Simulation summary

1. ZnCo2W (#123), biaxial ε_∥ = -1.6%, (001) plane: r2SCAN cell length a 2.659 Å, lattice parameter c 6.780 Å, density 12.72 g/cm3, ⟨d_NN⟩ 2.511 Å, minimum distance from Zn to its nearest neighbors 2.489 Å, maximum distance from Zn to its first-shell neighbors 2.659 Å
2. CrPt (P4/mmm): PBEsol cell length a 2.653 Å, lattice parameter c 3.812 Å, density 15.29 g/cm3, ⟨d_NN⟩ 2.653 Å
3. D019 WCo3 (P63/mmc), -1.2% biaxial strain in the (0001) plane: PBEsol cell length a 4.986 Å, lattice parameter c 4.073 Å, density 13.66 g/cm3, ⟨d_NN⟩ 2.438 Å, minimum distance from Co to its nearest neighbors 2.420 Å, maximum distance from Co to its first-shell neighbors 2.566 Å; vs measured: unstrained WCo3 (P63/mmc): a = 5.12, c = 4.116 Å (quoted from experiment)
4. Cd3PbSe3Te (#25): HSE06 cell length a 4.488 Å, b-axis lattice constant 9.164 Å, lattice parameter c 6.451 Å, density 5.689 g/cm3, ⟨d_NN⟩ 2.721 Å
5. Ge6Si5C5 (#8), pressurized to 6 GPa: PBEsol cell length a 13.50 Å, b-axis lattice constant 3.043 Å, lattice parameter c 12.52 Å, density 4.779 g/cm3, ⟨d_NN⟩ 1.921 Å, minimum distance from Si to its nearest neighbors 1.841 Å
6. Ni3PdCo3Fe7 (#99): PBEsol cell length a 2.582 Å, lattice parameter c 23.58 Å, density 8.981 g/cm3, ⟨d_NN⟩ 2.459 Å, minimum distance from Pd to its nearest neighbors 2.582 Å, maximum distance from Pd to its first-shell neighbors 2.653 Å
7. Ir7Al3 (C2/m): r2SCAN cell length a 13.44 Å, b-axis lattice constant 4.094 Å, lattice parameter c 5.263 Å, density 16.95 g/cm3, ⟨d_NN⟩ 2.521 Å, β angle of the conventional unit cell 105.2 degrees
8. Ga2CoFeMn2Mo2 (#115): PBEsol cell length a 4.092 Å, lattice parameter c 5.824 Å, density 9.469 g/cm3, ⟨d_NN⟩ 2.497 Å
9. AlAgY (#44): r2SCAN cell length a 4.590 Å, b-axis lattice constant 7.138 Å, lattice parameter c 7.878 Å, density 5.758 g/cm3, ⟨d_NN⟩ 2.808 Å, minimum Ag–neighbor distance d_min 2.654 Å
10. theta-Al2O3 (#12), +3.6% axial strain in the [100] direction: HSE06 cell length a 12.23 Å, b-axis lattice constant 2.883 Å, lattice parameter c 5.560 Å, density 3.563 g/cm3, ⟨d_NN⟩ 1.786 Å, minimum distance from O to its nearest neighbors 1.753 Å; vs measured: Al2O3 (C2/m): a = 11.854, b = 2.904, c = 5.622 Å (neutron powder diffraction, on the paper's own axes); unstrained Al2O3 (θ, monoclinic, C2/m): density = 3.56 g/cm³
11. RuCaBa2Se6 (#87), biaxial ε_∥ = -1.2%, (001) plane: r2SCAN cell length a 6.686 Å, lattice parameter c 12.15 Å, density 5.439 g/cm3, ⟨d_NN⟩ 2.723 Å, minimum distance from Ca to its nearest neighbors 2.773 Å, maximum distance from Ca to its first-shell neighbors 2.773 Å
12. ReHf2S3Se3 (#8): r2SCAN+rVV10 cell length a 12.90 Å, b-axis lattice constant 3.424 Å, lattice parameter c 10.24 Å, density 7.414 g/cm3, ⟨d_NN⟩ 2.515 Å, β angle of the conventional unit cell 119.8 degrees
13. ordered In0.75Al0.25Sb0.25P0.5As0.25 (#46), biaxial ε_∥ = -2%, (001) plane: HSE06 cell length a 8.297 Å, b-axis lattice constant 8.346 Å, lattice parameter c 12.25 Å, density 4.932 g/cm3, ⟨d_NN⟩ 2.528 Å, minimum distance from Al to its nearest neighbors 2.429 Å
14. cubic BaTiO3 (Pm-3m), at 8 GPa: r2SCAN cell length a 3.944 Å, density 6.312 g/cm3, ⟨d_NN⟩ 2.135 Å, minimum distance from O to its nearest neighbors 1.972 Å, maximum distance from O to its first-shell neighbors 1.972 Å, change in cell volume -3.973 %; vs measured: BaTiO3 (cubic perovskite, Pm-3m) at ambient pressure: a = 4.012 Å (cubic phase, stable above 393 K), density = 6 g/cm³
15. Hf3Co2Ni2Si5 (Pmm2): r2SCAN cell length a 3.960 Å, b-axis lattice constant 8.051 Å, lattice parameter c 5.710 Å, density 8.312 g/cm3, ⟨d_NN⟩ 2.376 Å, minimum distance from Si to its nearest neighbors 2.296 Å
16. Sn4Ge2S3Te3 (P3m1): r2SCAN cell length a 4.192 Å, lattice parameter c 21.42 Å, density 5.600 g/cm3, ⟨d_NN⟩ 2.840 Å
17. La2Cu2PbSn (P-6m2), -0.8% biaxial strain in the (0001) plane: r2SCAN cell length a 4.566 Å, lattice parameter c 8.414 Å, density 7.987 g/cm3, ⟨d_NN⟩ 2.879 Å, minimum distance from Pb to its nearest neighbors 2.636 Å, maximum distance from Pb to its first-shell neighbors 2.636 Å
18. C14H12N2O4 (#2), pressurized to 3 GPa: r2SCAN+D3(BJ) cell length a 3.565 Å, b-axis lattice constant 8.384 Å, lattice parameter c 9.257 Å, density 1.814 g/cm3, ⟨d_NN⟩ 1.134 Å, minimum distance from H to its nearest neighbors 1.077 Å; vs measured: C14H12N2O4 (P-1): a = 3.875, b = 8.906, c = 10.016 Å (on the paper's own axes)
19. BiFeCa2O6 (#12): r2SCAN (remark: not the ground state) cell length a 9.651 Å, b-axis lattice constant 5.626 Å, lattice parameter c 5.623 Å, density 5.833 g/cm3, ⟨d_NN⟩ 2.081 Å, β angle of the conventional unit cell 124.7 degrees
20. AlPt2CaSi (#129): PBEsol cell length a 4.112 Å, lattice parameter c 10.44 Å, density 9.126 g/cm3, ⟨d_NN⟩ 2.582 Å
21. RbKMg2BiSb (Aem2): HSE06 cell length a 9.783 Å, b-axis lattice constant 9.782 Å, lattice parameter c 17.10 Å, density 4.091 g/cm3, ⟨d_NN⟩ 3.191 Å
22. Ti2TaS2Se4 (#8): r2SCAN+D3(BJ) cell length a 6.024 Å, b-axis lattice constant 10.43 Å, lattice parameter c 6.042 Å, density 5.745 g/cm3, ⟨d_NN⟩ 2.484 Å, β angle of the conventional unit cell 90.17 degrees
23. CdCaPH (#186): PBEsol cell length a 4.198 Å, lattice parameter c 9.604 Å, density 4.180 g/cm3, ⟨d_NN⟩ 2.179 Å
24. CdKRbO2 (#107): HSE06 cell length a 4.047 Å, lattice parameter c 14.40 Å, density 3.788 g/cm3, ⟨d_NN⟩ 2.282 Å, minimum distance from O to its nearest neighbors 1.967 Å, maximum distance from O to its first-shell neighbors 1.968 Å
25. C4H9NO4Se (#7), pressurized to 1 GPa: HSE06+D3 cell length a 6.923 Å, b-axis lattice constant 4.832 Å, lattice parameter c 11.91 Å, density 2.006 g/cm3, ⟨d_NN⟩ 1.151 Å, minimum distance from O to its nearest neighbors 1.038 Å
26. Pt3SnS8 (#12), biaxial ε_∥ = -1.2%, (100) plane: r2SCAN+rVV10 cell length a 22.87 Å, b-axis lattice constant 3.535 Å, lattice parameter c 6.114 Å, density 6.690 g/cm3, ⟨d_NN⟩ 2.399 Å, minimum distance from Pt to its nearest neighbors 2.382 Å
27. NbSn2SSe5 (P3m1), at 6 GPa: r2SCAN+D3(BJ) cell length a 3.614 Å, lattice parameter c 17.10 Å, density 6.499 g/cm3, ⟨d_NN⟩ 2.608 Å, minimum distance from Nb to its nearest neighbors 2.605 Å, maximum distance from Nb to its first-shell neighbors 2.607 Å
28. Co6RhRu (#25), biaxial ε_∥ = +2%, (001) plane: PBEsol cell length a 2.601 Å, b-axis lattice constant 8.149 Å, lattice parameter c 4.353 Å, density 10.04 g/cm3, ⟨d_NN⟩ 2.473 Å, minimum distance from Rh to its nearest neighbors 2.531 Å
29. ZrS3 (#11): HSE06+D3 cell length a 5.123 Å, b-axis lattice constant 3.620 Å, lattice parameter c 9.163 Å, density 3.687 g/cm3, ⟨d_NN⟩ 2.321 Å, β angle of the conventional unit cell 96.70 degrees; vs measured: a = 5.111, b = 3.618, c = 8.973 Å (powder XRD at room temperature, on the paper's own axes), density = 3.66 g/cm³ (monoclinic, 298 K)
30. MoTa7 (#139): r2SCAN cell length a 4.648 Å, lattice parameter c 13.14 Å, density 15.94 g/cm3, ⟨d_NN⟩ 2.830 Å
31. Sr2RuCuZn6 (C2/m), +2% biaxial strain in the (001) plane: r2SCAN cell length a 11.34 Å, b-axis lattice constant 6.571 Å, lattice parameter c 6.745 Å, density 5.832 g/cm3, ⟨d_NN⟩ 2.565 Å, minimum distance from Sr to its nearest neighbors 3.336 Å
32. AlCuCo (#216): r2SCAN cell length a 5.479 Å, density 6.037 g/cm3, ⟨d_NN⟩ 2.372 Å